DFT results

Crystal, Space group, Case, Method, Cell volume per atom [Å³ per atom], expt.
MgCdZn2Se4, I-42m, -, GGA-PBEsol, 24.6, -
monoclinic ZrScAg2Ga2, "C2/m, monoclinic", -, optPBE-vdW, 18.8, -
WZ aluminum arsenide, -, uniaxially strained by -3.6% along [0001], GFN1-xTB (tight binding), 21.3, unstrained AlAs (F-43m): volume = 22.67 Å³/atom (diffraction)
monoclinic NaCl2, "C2/m, monoclinic", -, r²SCAN, 25.2, -